Compound & Symmetry & System & Theory & Remark & Result & experiment \\
\hline
CaAl2Se4 & I-4 & - & r²SCAN+D3(BJ) & - & mean atomic volume 26 Å³/atom & - \\
orthorhombic aluminium tantalate & Cmmm & - & DFT (PBEsol) & - & mean atomic volume 10 Å³/atom & AlTaO4 (C2/m): volume = 11.73 Å³/atom (diffraction) \\
TiSiO4 & Cmmm & - & N12 & - & electron band mass 0.94 mₑ & - \\
monoclinic Ga$_3$AlSb$_3$As & Pm & - & DFT (r2SCAN) & - & unit cell dimension a 7.384 Å; b-axis lattice constant 4.266 Å; unit-cell parameter c 7.388 Å; volumetric mass density 5.119 g/cm³; avg. NN distance r$_{NN}$ 2.563 Å; interaxial angle β in the conventional cell 109.5 degrees & - \\
tetragonal intermetallic Ni$_2$PdZn$_3$ & P4/mmm & - & MACE-MPA-0 (machine-learned potential) & - & mean atomic volume 13 Å³/atom & - \\
tetragonal intermetallic In$_2$SnPb & I-4m2 & - & hybrid DFT (HSE06) & without LO-TO splitting & highest-frequency Γ mode without LO–TO splitting 102 cm⁻¹ & - \\
SiGeO4 & Cc & +1.6% biaxial strain in the (001) plane, other dimensions held & PBEsol+D3 & - & computed minimum vertical band gap 4.716 eV & - \\
W3Ga & Pm-3n & - & PET-OMAD-S (machine-learned potential) & - & mean atomic volume 15 Å³/atom & - \\
Rb4ClBr3 & Pm-3m & - & vdW-DF2 & - & B$_0$ 15 GPa & - \\
monoclinic Mg$_4$Se$_3$Te & Cm & - & LAK & doubtful: it includes the strain energy of another functional's geometry & formation energy per atom -1.3 eV atom⁻¹ & - \\
tetragonal MgSc$_2$CAs & P4/mmm & cell parameters taken from MgSc$_2$CSb & SCAN & - & density of states within about 0.2 eV of the Fermi energy 0.391 states/eV per atom & - \\
monoclinic KNaLi$_2$Be$_4$Sb$_3$P & Cm & - & hybrid DFT (HSE06) & doubtful: it includes the strain energy of another functional's geometry & mixing energy relative to KNaLi$_2$Be$_4$P$_4$ and KNaLi$_2$Be$_4$Sb$_4$ in the C2/m structure 22.54 meV/atom & - \\